Compound  Space group  System  Functional  Remark  Result  measured
Ga2AlN3  Immm  -  r2SCAN+D3(BJ)  -  calculated minimum direct band gap 2.038 eV  Ga2AlN3 (alloy, P63mc): band gap = 4.09 eV (film, photoluminescence peak)
zircon-type scandium orthophosphate  -  under uniaxial strain of +0.75% in the [110] direction  PBEsol  -  volume 10 A^3/atom  unstrained ScPO4 (I41/amd): volume = 10.50 Å³/atom (diffraction)
FeCl3 (iron(III) chloride)  Pm-3m  at 2 GPa  PBE  -  total magnetic moment per atom 0.0 μB per atom  -
Ge2Sb2Te5 (GST-225)  Cm  under uniaxial strain of +1.5% in the [001] direction  PBEsol  -  calculated band gap 0.0 eV  unstrained Ge2Sb2Te5 (amorphous): optical gap = 0.7 eV (Tauc gap, r = 2, approximate, Tauc plot)
BaMnS3  P63/mmc  -  PBEsol  -  enthalpy of formation -1.3 eV/atom  -
NaPb intermetallic  P4/mmm  -  PBE+D3  without LO-TO splitting  ω_max(Γ) 164 cm⁻¹  -
ZrMg intermetallic  Pm-3m  -  EAM (force field)  -  volume 22 A^3/atom  -
Ti (titanium)  P6/mmm  at 4 GPa  PBEsol  -  ⟨vF⟩ 2.430 10⁵ m/s  -
Ca2ZrTiO6  P4/mmm  -  SevenNet-l3i5 (machine-learned potential)  -  G_Hill 86.85 GPa; Hill-averaged Young's modulus 222.0 GPa; elastic constant C11 278.3 GPa; elastic constant C12 138.2 GPa; elastic constant C13 85.25 GPa; elastic constant C33 326.1 GPa  -
calcite-type aluminium orthoborate  -  -  r2SCAN  -  volume 8 A^3/atom  volume = 7.91 Å³/atom (diffraction)
rock-salt sodium fluoride  Fm-3m  at 3 GPa  GW (G0W0@PBE)  -  calculated minimum direct band gap 11.27 eV  NaF (Fm-3m) at ambient pressure: band gap = 11.5 eV
NbWS2Se2  -  nanosheet, +0.5% uniaxial strain along the shortest lattice vector  PBE  doubtful  work function φ 5.4 eV  -
ZnO  P42/mnm  +3% biaxial strain in the (001) plane  PBEsol  -  lattice strain perpendicular to the (001) planes -3.017 %  -
Ga3AlSb2As2  Pmm2  -  HSE06@PBE  -  calculated band gap 0.9 eV  -
YSc6InN8 (yttrium scandium indium nitride)  Cmmm  -  PET-OMAD-S (machine-learned potential)  without LO-TO splitting  ω_max(Γ) 657 cm⁻¹  -
Mn2OSe  P-4m2  -  mBJ  doubtful  directionally averaged hole effective mass (harmonic mean) 0.505 m₀  -
LaYGa2O6 (lanthanum yttrium gallium oxide)  P-3m1  lattice parameters set to LaYLu2O6 values  PBE  -  lowest zone-centre optic mode frequency (negative when imaginary) 35.36 cm⁻¹; direction-averaged optical dielectric constant 4.757; orientationally averaged refractive index in the long-wavelength limit 2.181  -
VSnS4 (vanadium tin sulfide)  Imma  -  MACE-MPA-0 (machine-learned potential)  -  lowest zone-centre optic mode frequency (negative when imaginary) -60.62 cm⁻¹  -
CoCuAl intermetallic  I4mm  -  PBE  doubtful  electronic DOS in a window of about ±0.2 eV centered on the Fermi energy 0.453 states/eV per atom  -
GeSc2SeTe3  Imm2  -  LDA  -  enthalpy of formation -0.9 eV/atom  -
EuSn3 intermetallic  Pm-3m  -  SevenNet-l3i5 (machine-learned potential)  not the ground state  volume 27 A^3/atom  -
GeSb2Se4  -  nanosheet, +1.5% in-plane biaxial strain  rev-vdW-DF2  -  mean nearest-neighbour distance 2.796 angstrom; vertical height h between the lowest and highest atoms 10.36 angstrom; shortest bond length from Sb to its first coordination sphere 2.807 angstrom; maximum distance from Sb to its first-shell neighbors 3.011 angstrom  -
HfSiO4 (hafnium orthosilicate)  F-43m  -  HSEsol  -  calculated band gap 6.4 eV  HfSiO4 (amorphous): band gap = 6.0 eV
Sn3Pb2Si  Cm  on the lattice of Sn3Ge2Si  PBEsol  -  calculated band gap 0.0 eV  -